Calculated properties

According to r²SCAN, cubic Sr16Al24O48Se3Br [F-43m] has an average volume per atom of 18 A^3/atom.

At the r2SCAN+rVV10 level, the (331) face of cubic Sc2RuRh [Fm-3m] shows a γ_surf of 2.4 J/m².

At the r²SCAN level, tetragonal RhPd3 [I4/mmm] shows a minimum anti-site pair energy of -0.13 eV.

According to r²SCAN, the (103) face of orthorhombic Sc3Ag4Al4 [Immm] has a vacuum work function of 3.4 eV.

According to r2SCANh, tetragonal Be7Cd8SnSi16As32 [I-4] has a net magnetization of 0.0 μB per atom.

According to the study of doping limits (r2SCAN, against HSE06's band edges), Ga4TiO8 [C2/m] has an n-type doping limit below the CBM of 0.25 eV, a p-type Fermi-level pinning energy above the valence-band maximum of 2.15 eV and a lesser of the p-type doping limit above EV and the n-type doping limit below EC of 0.25 eV.

At the HSE06, as a correction to r2SCAN+rVV10 level, the (110) face of maricite-type NaFePO4 shows an ionization energy (HSE06) of 6.17 eV and a HSE06 electron affinity of 2.09 eV.

According to r²SCAN, the (017) face of orthorhombic Y3Ni4P4 [Immm] (remark: on (017), with the saddle 0.22 eV below the gas) has a DFT-r2SCAN reaction barrier for NH3 dissociation starting from the free molecule and clean surface of 0.00 eV.

According to r2SCAN+rVV10, cubic Zr4Cu2O [Fd-3m] has a modulus of elasticity in shear of 66 GPa and a Young's modulus (Y) of 173 GPa.

According to r²SCAN, hexagonal Ho5Ir3 [P63/mcm] (remark: 4f moments left out) has a net magnetization of 0.0 μB per atom.

At the HSE level, cation-ordered rock-salt Li3NbO4 shows an average volume per atom of 9 A^3/atom. Experiment gives it a volume of 9.30 Å³/atom (295 K, diffraction).

According to r2SCAN+rVV10, tetragonal Ba3HfTa4O15 [P4/mbm] has a crystallographic density Dx of 8.08 g/cm³, an E_compound − E_competing phases of 17 meV/atom and an E_coh per atom of 7.29 eV atom⁻¹.

At the r2SCAN+rVV10 level, rhombohedral Ca3Sb2Te2S4 [R-3m] shows a formation energy from the elements of -1.4 eV atom⁻¹.

At the r²SCAN level, tetragonal UCo2Ge2 [I4/mmm] shows a crystallographic density Dx of 10.39 g/cm³, an E_compound − E_competing phases of -89 meV/atom, an E_coh per atom of 4.94 eV atom⁻¹ and a density of states at the Fermi level of 0.49 per eV per atom.

According to r²SCAN, tetragonal CuInSiTe4 [I-4] has a net magnetization of 0.0 μB per atom.

At the HSE level, monoclinic Sr5P8 [C2/m] shows a calculated energy band gap of 1.8 eV.

At the r²SCAN level, tetragonal MnCoNiSn [P4/nmm] shows a bulk modulus of 157 GPa.

According to r²SCAN, the (0001) face of trigonal Fe3Al2Ge [P-3m1] has a γ_surf of 1.6 J/m².

At the r²SCAN level, the (100) surface of YInO3 [Pnma] shows a γ_surf of 1.4 J/m².

According to HSE, orthorhombic Cd2ZnO3 [Imm2] has a formation energy from the elements of -1.2 eV atom⁻¹.

At the r²SCAN level, Ca3Fe2O7 [Cmc21] shows a crystallographic density Dx of 4.22 g/cm³, an E_compound − E_competing phases of 2 meV/atom, an E_coh per atom of 5.39 eV atom⁻¹ and a density of states at the Fermi level of 0.16 per eV per atom.

According to r2SCANh, monoclinic In31RhTe16S32 [Cm] has a formation energy from the elements of -0.6 eV atom⁻¹.

At the r²SCAN level, the (01-12) face of rhombohedral LiCa2Pd3 [R-3m] shows a vacuum work function of 3.0 eV.

According to r²SCAN, Rh at infinite dilution in hexagonal WRu3 [P63/mmc] has an enthalpy of dissolution per Rh atom of -0.52 eV, a heat of solution of rhodium at its solubility limit of -0.03 eV, a volume change per Rh solute atom of -0.1 Å^3 and a binding energy between a vacancy and a solute Rh atom of 0.04 eV.